r²SCAN run on Na2Zn2O3 (P4_32_12, #96), N on the O site (4-fold site), 1 in 12 finished: lattice parameter along the a axis = 6.181 Å, c-axis lattice parameter = 9.356 Å, avg. dopant–NN distance (2 neighbors) = 1.913 Å, per-atom volume change ΔV/V0 = 0.568 %
PBEsol run on NaLiMg2F6 (Amm2, #38) finished: density = 3.054 g/cc, average nearest-neighbor distance ⟨dNN⟩ = 2.010 Å, lattice parameter along the a axis = 7.289 Å, cell parameter along the b axis = 2.960 Å, c-axis lattice parameter = 9.705 Å, mean nearest-neighbour (NN) distance of sodium for a coordination number of 8 = 2.400 Å
LDA run on FeB-type TiSi, (001) face, 4.9 Å film finished: average nearest-neighbor distance ⟨dNN⟩ = 2.436 Å, slab thickness d between the centres of the outermost atoms = 4.286 Å, shortest interatomic distance = 2.356 Å
PBE run on W4GaS8 (F-43m, #216) finished: lowest Γ-point phonon frequency excluding acoustic modes (imaginary reported as negative) = 73.59 cm-1
PBE run on BaHgO2 (R-3m, #166), (11-20) face, 6.3 Å film finished: surface energy per unit area = 0.4 J/m2
PBE run on sinoite (Si2N2O), neutral O-site vacancy, 30-atom cell finished: theoretical maximum bandgap in the neighbourhood of the Fermi energy = 4.371 eV, theoretical E_gap (HOMO-LUMO) = 4.371 eV
SCAN run on HfBr4 (P2/c, #13) (remark: doubtful: it includes the strain energy of another functional's geometry) finished: formation energy from the elements = -1.7 eV/atom [observed: HfBr4 (Pa-3): formation enthalpy = -767.3 kJ/mol (298.15 K)]
PBEsol run on CrTiHfN3 (I4mm, #107), (110) face, 6.5 Å film finished: density of states within about 0.2 eV of the Fermi energy = 0.278 states/eV per atom, spin polarization P close to the Fermi level = 5.18 %, maximum site-projected spin moment = 2.363 μB
PBEsol run on NiAs-type MnSb finished: density of states within about 0.4 eV of the Fermi energy = 0.684 states/eV per atom, spin polarization P close to the Fermi level = -17.00 %, maximum site-projected spin moment = 3.183 μB [observed: ordered moment = 3.3 μB (NiAs type, powder, for Mn, 293 K, magnetic form factor extrapolated to zero scattering vector, neutron diffraction)]
rVV10 run on SnGeBr2I2 (P2/m), sheet, 1 layer finished: electron affinity χ = 4.4 eV
PBE run on ZrTiSiGe (P2_1/m, #11) (remark: doubtful: it includes the strain energy of another functional's geometry) finished: formation energy from the elements = -0.7 eV/atom
rev-vdW-DF2 run on 2H-MoTe2, 2D sheet, 2 layers (remark: doubtful) finished: hole effective mass (harmonic mean over directions) = 4.400 m₀
PBE run on Fe5Ni3B4 (Pm, #6) finished: formation energy from the elements = -0.3 eV/atom
revPBE+D3 run on zinc-blende GaAs (F-43m), (110) surface, 4.1 Å film finished: electron affinity χ = 3.4 eV [observed: electron affinity = 4.07 eV (single crystal, (110) face, photoelectric threshold minus gap)]
r²SCAN run on Zn3SeS2 (Imm2, #44) finished: formation energy from the elements = -0.9 eV/atom
PET-OMat-S (machine-learned potential) run on GeSi5N8 (R-3m), neutral N vacancy (next to 4 Si), 28-atom cell, from the pure elements finished: ΔEf = 4.2 eV
r2SCAN+rVV10 run on Pb3S2Se (Immm, #71), (010) face, 12.0 Å film finished: electron affinity χ = 3.1 eV
LDA run on fluorite-type Al2Cu, (110) face, 4.1 Å film finished: theoretical energy band gap = 0.0 eV [observed: bulk Al2Cu (Al2Cu type, I4/mcm): band gap = 0 eV (a metal, no gap)]
PBE run on Sr2TiSnO6 (I4/m, #87), (100) face, 11.2 Å film (remark: doubtful: it includes the strain energy of another functional's geometry) finished: surface energy per unit area = 1.0 J/m2
HSEsol run on InAl2As3 (Imm2, #44), (010) face, 18.7 Å film finished: valence band maximum below the vacuum level = 5.6 eV
LDA run on Hf2S (P6_3/mmc, #194), (10-10) face, 11.6 Å film finished: density of states within about 0.2 eV of the Fermi energy = 0.733 states/eV per atom
r²SCAN run on R8 Si (R-3), neutral Si vacancy (site 1 of 2), 32-atom cell, from the pure elements (remark: doubtful: it includes the strain energy of another functional's geometry) finished: ΔEf = 3.0 eV
LDA run on rock-salt HfC (Fm-3m, #225), (001) face, 4.6 Å film finished: surface energy per unit area = 2.2 J/m2 [observed: HfC (phase not stated): mean surface energy = 1.825 J/m² (1773 K, multiphase equilibrium)]
LDA run on InSb-I finished: average volume per atom = 34 Å^3/atom [observed: volume = 33.98 Å³/atom (diffraction)]
PBE run on TiCoNi2Al2 (P3m1, #156) finished: lattice parameter along the a axis = 4.110 Å, c-axis lattice parameter = 5.101 Å, density = 6.190 g/cc, average nearest-neighbor distance ⟨dNN⟩ = 2.509 Å, shortest interatomic distance = 2.499 Å
LDA (VWN) run on TaWC2 (P-6m2, #187) finished: density of states within about 0.4 eV of the Fermi energy = 0.492 states/eV per atom
HSEsol run on lonsdaleite (C), (10-10) face, 4.3 Å film, hydrogen-capped finished: valence band maximum below the vacuum level = 4.3 eV
PBEsol run on B2 NiAl (Pm-3m), (110) surface, 10.1 Å film finished: density of states within about 0.2 eV of the Fermi energy = 0.492 states/eV per atom
MACE-MPA-0 (machine-learned potential) run on Cu3Ni (Pm-3m) finished: average volume per atom = 12 Å^3/atom
r2SCAN+rVV10 run on orthorhombic PdS2 (Pbca) finished: average volume per atom = 19 Å^3/atom [observed: volume = 18.99 Å³/atom (diffraction)]
PBE+D3(BJ) run on TiSn2S4Se2 (C2/m), sheet, 1 layer (remark: doubtful: the gap is so narrow that the bands may be crossed or inverted) finished: theoretical smallest valence-to-conduction band gap at the same k-point = 0.326 eV
MS2 run on Ag2F (P-3m1), (10-10) surface, 7.5 Å film finished: workfunction = 4.7 eV